First-principles data

| crystal | symmetry | case | method | volume [Å³/atom] | measured |
|---|---|---|---|---|---|
| gallium bismuth telluride GaBiTe2 | R-3m | - | PET-OMat-S (machine-learned potential) | 31.7 | - |
| Br1 Na1 O6 Ra2 | Fm-3m | -1% biaxial strain parallel to (001) | LAK | 14.7 | - |
| intermetallic ScZr4Zn | Cmmm | - | HSE12s | 22.2 | - |
| CsLiAg2Te2 | P-3m1 | - | DFT-HSE06 | 29.7 | - |
| niobium oxide NbO | P-6m2 | - | OFR2 | 11.0 | NbO (Pm-3m): volume = 12.44 Å³/atom (diffraction) |
| MoSi2-type Au2Al | I4/mmm | -0.5% biaxial strain parallel to (001) | PBEsol+SOC | 16.0 | - |
| intermetallic Ru7Al | Fm-3m | - | GFN1-xTB (tight binding) | 13.4 | - |
| CuGa2PSe2 | I-4m2 | - | PET-OMat-S (machine-learned potential) | 22.0 | - |
| intermetallic YPdAg4 | F-43m | - | MACE-MPA-0 (machine-learned potential) | 19.5 | - |
| Ge4 Mg2 S2 Se3 Te1 | Cm | - | DFT-PBEsol | 21.3 | - |
| intermetallic ZnZrRuRh | F-43m | - | DFT-PBEsol | 15.0 | - |
| Al2 In1 N1 P2 | Cm | - | HISS | 17.7 | - |
| intermetallic Ta3Ru | Immm | - | DFT-r2SCAN | 16.8 | - |
| intermetallic IrPdAl4 | C2/m | - | DFT-r2SCAN | 14.4 | - |
| Au3 Bi2 Ge1 | I4/mmm | - | DFT-HSE06 | 23.5 | - |
| Al1 B1 N2 | P-4m2 | under 10 GPa | DFT-PBEsol | 7.8 | - |
| lithium barium copper oxide LiBa2CuO4 | P4/mmm | - | SevenNet-l3i5 (machine-learned potential) | 15.9 | - |
| intermetallic TaMoPd10 | C2/m | - | DFT-PBEsol | 14.7 | - |
| cesium vanadium nitride CsVN2 | Fd-3m | - | DFT-PBEsol | 17.7 | - |
| intermetallic NbAgCu4 | F-43m | - | DFT (LDA) | 12.7 | - |
| gold copper vanadium selenide AuCu2VSe4 | P-42m | - | DFT-HSE06 | 24.2 | - |
| Mo1 Se1 Te1 | R3m | -1.5% biaxial strain parallel to (0001) | r²SCAN+rVV10 | 22.6 | - |
| Ga5 In1 Se3 Te3 | Cm | - | r²SCAN+D3(BJ) | 28.5 | - |
| Al2PSb | P-4m2 | - | MACE-MPA-0 (machine-learned potential) | 24.7 | - |